DFT results

formula; symmetry; system; method; remark; ionization potential [eV]; experimental value
ordered GeS0.5Se0.5; Pmc2_1; ultrathin sheet, 1 layer; HSE06; doubtful: the step to a band edge, which was taken from another method's bands, may not hold here; 5.00; GeS0.5Se0.5 (alloy, Pnma): ionisation energy 5.6 eV (XPS)
AsP; -; ultrathin sheet; HSE06; -; 4.90; -
ordered Hg0.75Zn0.25Se0.5Te0.5; Cm; (010) surface plane, 6.6 Å film; PBEsol; -; 5.13; -
trigonal Te; P3_121; (0001) surface plane, 11.9 Å film; HSE06; -; 5.32; Te (P3121): ionisation energy 4.9 eV (sum of gap and electron affinity)
wurtzite CdSe; P6_3mc; (11-20) surface plane, 4.3 Å film; revTPSS; -; 5.97; CdSe (wurtzite, P63mc): ionisation energy 6.62 eV (photothreshold)
Ta2O5; Pmmn; (010) surface plane, 19.7 Å film; revPBE; -; 5.31; -
ordered Hf0.5Zr0.5O2; Pmmn; (100) surface plane, 3.6 Å film; PBE; -; 6.19; -
ordered W0.5Mo0.5S2; Pmma; ultrathin sheet, 2 layers; optB88-vdW; -; 5.62; -
Ga2AlSbAs2; I-4m2; (100) surface plane, 8.2 Å film; optB88-vdW; -; 4.90; -
InGaZnO4; R3m; (11-20) surface plane, 8.4 Å film; revPBE; doubtful: the cell's symmetry or starting geometry may have kept it from a lower structure; 5.94; -
BN; P-6m2; ultrathin sheet, 3 layers; HSE06@PBE; -; 6.60; -
ordered In0.2Ga0.8As; I-4; (100) surface plane, 4.6 Å film; PBEsol; -; 4.74; -
InSb; -; thin (10-10)-oriented layer, about 12 Å thick; r2SCAN; -; 4.75; -
HfSnS4; Imma; (110) surface plane, 10.4 Å film; PBE; -; 6.22; -
ordered Mg0.5Cd0.5Te; R3m; (11-20) surface plane, 4.6 Å film; r2SCAN; -; 5.94; -
ScAlPAs; Pmn21; (100) surface, 8.2 Å film; r2SCAN; doubtful: the cells may differ in a second way, such as a distortion that only some of them made, so their differences needn't come from the stated change; 4.77; -
Li2HOI; Pnma; (001) surface plane, 9.9 Å film; PBE; -; 5.75; -
NiSnBr6; R3; ultrathin sheet, 1 layer; PBEsol; -; 6.36; -
tetragonal SiS2; I-42d; (110) surface plane, 17.1 Å film; r2SCAN; -; 7.03; -
Zr3Cl2F4; -; ultrathin sheet; PBE; -; 4.47; -
NaNbO2; P6_3/mmc; (11-20) surface plane, 4.5 Å film; PBE; -; 2.70; -
PbBrI; P3m1; sheet, 1 layer; LDA; doubtful; 6.58; -
InGaTe2; -; sheet; r2SCAN; -; 5.59; -
GaS; -; sheet; SCAN; -; 6.55; -